Computed values

## CuGa₂AsS₂ [I4̄m2], -1% uniaxial strain along [100]
PBEsol+D3(BJ) results
remark: doubtful: the gap is so narrow that the bands may be crossed or inverted
calculated smallest direct gap: 0.090 eV

## Na3AuO [Pm-3m], +2% biaxial strain in the (001) plane
HSE06 results
calculated smallest direct gap: 1.762 eV

## GaB₃N₄ [Pm]
HSE06 results
calculated smallest direct gap: 4.061 eV

## LaGaSe2 [Pmn21]
HSE06 results
calculated smallest direct gap: 2.226 eV
hole mass (harmonic mean over directions): 0.331 m_e
shear modulus (Hill average): 37.18 GPa
Young's modulus (Hill average): 92.02 GPa
Poisson's ratio (Hill average): 0.237
longitudinal speed of sound in a polycrystal: 4.202 km/s

## InGa5As3Sb3 [P3m1], +1.6% biaxial strain in the (0001) plane
HSE06 results
calculated smallest direct gap: 0.189 eV
energy relative to the unstrained cell: 5.654 meV/atom
mean in-plane stress, positive in tension: 2.082 GPa

## CClF₃ [Cmc2₁], at 4 GPa
rVV10 results
calculated smallest direct gap: 6.301 eV

## Sr₆SnPbNF [F4̄3m]
HSE06 results
calculated smallest direct gap: 0.345 eV
hole mass (harmonic mean over directions): 0.071 m_e

## Ca2LaTaO6 [R-3], +1.6% biaxial strain in the (0001) plane, other dimensions held
HSE06 results
calculated smallest direct gap: 5.044 eV

## Cd₄Hg₂S₄TeSe [P1], +4.5% biaxial strain in the (001) plane
HSE06 results
calculated smallest direct gap: 0.858 eV

## SiO₂ [P6₃22], +1.12% shear strain between [11-20] and [1-100]
PBEsol results
calculated smallest direct gap: 5.574 eV
observed: unstrained SiO2 (P42/mnm): optical gap = 8.75 eV (single crystal, 290 K, optical absorption threshold)

## Ca₂PBr [R3̄m], on the lattice of Ca2PI
HSE06@PBE results
calculated smallest direct gap: 2.564 eV

## GaSb
HSE06 results
calculated smallest direct gap: 0.681 eV
observed: band gap = 0.67 eV (zincblende, 300 K)